- Cu3BiPAs2 [P-6m2]: PET-MAD-S 1.6 (machine-learned potential) lowest optical phonon at the zone centre (negative if imaginary) -120.6 cm⁻¹
- LiBGeO4 [I-4]: PBEsol lowest optical phonon at the zone centre (negative if imaginary) 230.4 cm⁻¹
- MoN2Ti [R-3m]: PET-OMAD-S (machine-learned potential) lowest optical phonon at the zone centre (negative if imaginary) -72.65 cm⁻¹
- AlCuO6Ti2 [R3], -3% uniaxial strain along [1-100], other dimensions held: PBE lowest optical phonon at the zone centre (negative if imaginary) 86.87 cm⁻¹
- Nb3O8Ti [P-43m]: PBEsol lowest optical phonon at the zone centre (negative if imaginary) -58.69 cm⁻¹
- AlAs2In3Sb2 [R3m]: PET-MAD-S 1.6 (machine-learned potential) lowest optical phonon at the zone centre (negative if imaginary) 31.43 cm⁻¹
- zirconium germanate [P4/nbm]: PBE lowest optical phonon at the zone centre (negative if imaginary) 138.3 cm⁻¹, mean electronic relative permittivity 5.119, long-wavelength refractive index (mean over directions) 2.262, birefringence (extraordinary less ordinary index) 0.006
- AgAl2Cu [Pmmm]: PBEsol lowest optical phonon at the zone centre (negative if imaginary) 79.08 cm⁻¹
- tin [P63/mmc]: r2SCAN lowest optical phonon at the zone centre (negative if imaginary) 29.05 cm⁻¹
- F2NbTe [P4/mmm]: PBEsol lowest optical phonon at the zone centre (negative if imaginary) 69.87 cm⁻¹
- WC-type tantalum nitride: PET-MAD-S 1.6 (machine-learned potential) lowest optical phonon at the zone centre (negative if imaginary) 497.0 cm⁻¹
- AgCd2Zn [Fm-3m]: PET-OMAD-S (machine-learned potential) lowest optical phonon at the zone centre (negative if imaginary) 95.70 cm⁻¹
- HfPI [P3m1]: PET-MAD-S 1.6+D3(BJ) (machine-learned potential) lowest optical phonon at the zone centre (negative if imaginary) 85.33 cm⁻¹
- Ca2FeO6V [P4/mmm]: SevenNet-0 (machine-learned potential) lowest optical phonon at the zone centre (negative if imaginary) -216.6 cm⁻¹
- Ag2Al3Co [P3m1]: MACE-MPA-0 (machine-learned potential) lowest optical phonon at the zone centre (negative if imaginary) 45.16 cm⁻¹
- tetragonal barium titanate: PBE lowest optical phonon at the zone centre (negative if imaginary) -131.9 cm⁻¹, mean electronic relative permittivity 5.825, long-wavelength refractive index (mean over directions) 2.413, birefringence (extraordinary less ordinary index) -0.223; vs experimental value: electronic permittivity = 5.3 (tetragonal perovskite, single crystal, ellipsometry), refractive index = 2.4 (perovskite), size of the birefringence = 0.07 (single crystal)
- scandium aluminate [C2/m], +1.6% biaxial strain in the (001) plane: PBEsol lowest optical phonon at the zone centre (negative if imaginary) 109.6 cm⁻¹, mean electronic relative permittivity 3.814, long-wavelength refractive index (mean over directions) 1.953
- KCuTiN2 [P-4m2], +0.5% biaxial strain in the (001) plane: LDA lowest optical phonon at the zone centre (negative if imaginary) 100.2 cm⁻¹
- BrClCsLi [R3m]: WC lowest optical phonon at the zone centre (negative if imaginary) 66.05 cm⁻¹
- wurtzite zinc oxide, +1% uniaxial strain along [11-20]: PBEsol lowest optical phonon at the zone centre (negative if imaginary) 94.09 cm⁻¹
- CsCl-type rubidium iodide, -2% biaxial strain in the (001) plane: PBEsol lowest optical phonon at the zone centre (negative if imaginary) 67.84 cm⁻¹
- high quartz (silica), -1.6% biaxial strain in the (0001) plane: PBEsol lowest optical phonon at the zone centre (negative if imaginary) -85.41 cm⁻¹
- GdKO2 [R-3m]: PET-OMat-S (machine-learned potential) lowest optical phonon at the zone centre (negative if imaginary) 90.72 cm⁻¹
- wurtzite gallium arsenide [P63mc]: MS2 lowest optical phonon at the zone centre (negative if imaginary) 54.75 cm⁻¹